Simulation summary

SnGe2Si2 (space group R3m) was studied in GGA-PBE, where its ΔE_f equals 0.09 eV/atom.
Li2TaNbO6 (space group R3) (ordered R3 structure with 60% unlike-atom pairs) was studied in DFT-LDA, where its ΔE_f equals -2.90 eV/atom.
InB7P5As3 (space group Cm) was studied in GGA-PBEsol (remark: doubtful: it includes the strain energy of another functional's geometry), where its ΔE_f equals -0.09 eV/atom.
Na2BiVO6 (space group R3) was studied in GGA-PBEsol, where its ΔE_f equals -1.62 eV/atom.
HfSnO4 (space group P21/c) was studied in GGA-PBE, where its ΔE_f equals -2.49 eV/atom.
Within MACE-MPA-0 (machine-learned potential), MgHgTe10 (space group C2/m) is found to have a ΔE_f of -0.08 eV/atom.
Within r²SCAN, CuMnSb (space group I-4m2) (remark: doubtful: it includes the strain energy of another functional's geometry) is found to have a ΔE_f of -0.13 eV/atom.
cubic SrTiO3 (starting symmetry: Pmmm) was studied in GGA-PBEsol, where its ΔE_f equals -3.28 eV/atom. Measurements on it find a formation enthalpy of -397 kcal/mol, or -3.44 eV/atom (perovskite, 298 K).
HfZr2SiO8 (space group C222) was studied in MACE-MPA-0+D3(BJ) (machine-learned potential), where its ΔE_f equals -3.32 eV/atom.
MgMnBi2 (space group P4/nmm) was studied in GGA-PBEsol, where its ΔE_f equals 0.13 eV/atom.
Co2NiCu (space group Cm) was studied in PET-OMat-S (machine-learned potential), where its ΔE_f equals 0.10 eV/atom.
cubic Laves phase ZrCo2 was studied in GGA-PBEsol, where its ΔE_f equals -0.37 eV/atom. In the lab, it shows a formation enthalpy of -107 kJ/mol (298 K, direct synthesis calorimetry).